DFT results

Formula	Symmetry	System	experiment	Method	Remark	Result
GaAl(PO4)2	P3221	-	-	HSE06	-	calculated VBM–CBM gap 7.08 eV
Cs4SrSn3Se9	R3	-	volume = 34.71 Å³/atom (293 K, diffraction)	r2SCAN	-	cell volume per atom 36.3 Å³/atom
wurtz-stannite Li2CdSnS4	-	-	band gap = 3.26 eV (powder, diffuse reflectance)	G0W0 with spin-orbit coupling	-	calculated VBM–CBM gap 3.68 eV
monoclinic Lu6In5TiO18	Cm, monoclinic	-	-	r²SCANh	-	cell volume per atom 13.3 Å³/atom
Sc2TiRe3	R-3m	-	-	r2SCAN	-	formation enthalpy -0.34 eV atom⁻¹
rhombohedral Ni16AlSn15O48	R3, rhombohedral	-	-	r²SCAN+U	-	density 6.62 g cm⁻³; signed distance to the hull of all other phases (positive above) 66 meV atom⁻¹
tetragonal AcFeN2	P4/nmm, tetragonal	-	-	r²SCAN+rVV10	-	density 8.94 g cm⁻³; signed distance to the hull of all other phases (positive above) 142 meV atom⁻¹; E_coh per atom 5.44 eV atom⁻¹; electronic density of states at the Fermi level N(E_F) 0.01 per eV per atom
orthorhombic Y3TaN4	Cmmm, orthorhombic	-	-	PBEsol	-	incompressibility 213 GPa
orthorhombic Y2AlTe	Cmcm, orthorhombic	-	-	r²SCAN+rVV10	-	net magnetization 0.00 μB per atom
tetragonal AgZn2GaSe4	I-42m, tetragonal	-	-	an optimally tuned hybrid with spin-orbit coupling	-	calculated VBM–CBM gap 2.19 eV
hexagonal SrLaNi8B2	P6/mmm, hexagonal	-	-	LDA	-	cell volume per atom 12.1 Å³/atom
cubic Ag26CrF27	Fm-3m, cubic	-	-	r2SCAN	-	cell volume per atom 14.8 Å³/atom
orthorhombic SrZrO3 (SZO)	Cmcm, orthorhombic	-	-	r²SCAN+rVV10	-	elongation of the equilibrium crystal habit 1.03; Wulff shape flatness 1.047; Wulff area fraction of the main facet family 21 %; mean surface energy of the equilibrium morphology 1.51 J/m²; formation energy E_f of 5 nm NPs -3.479 eV atom⁻¹; ECS sphericity 0.93
tetragonal YIn2Pb(111) surface	P4/mmm, tetragonal	-	-	r2SCAN	-	γ_surf 0.55 J/m²
Ti2TaSi2	P4/mbm	(211) surface	-	r2SCAN	on (211), with the saddle 1.03 eV below the gas	ΔE‡_diss from H2O(g) (r²SCAN) 0.00 eV
Fe2Co13	C2/m	(31-3) surface	-	r2SCAN	-	vacuum work function 4.87 eV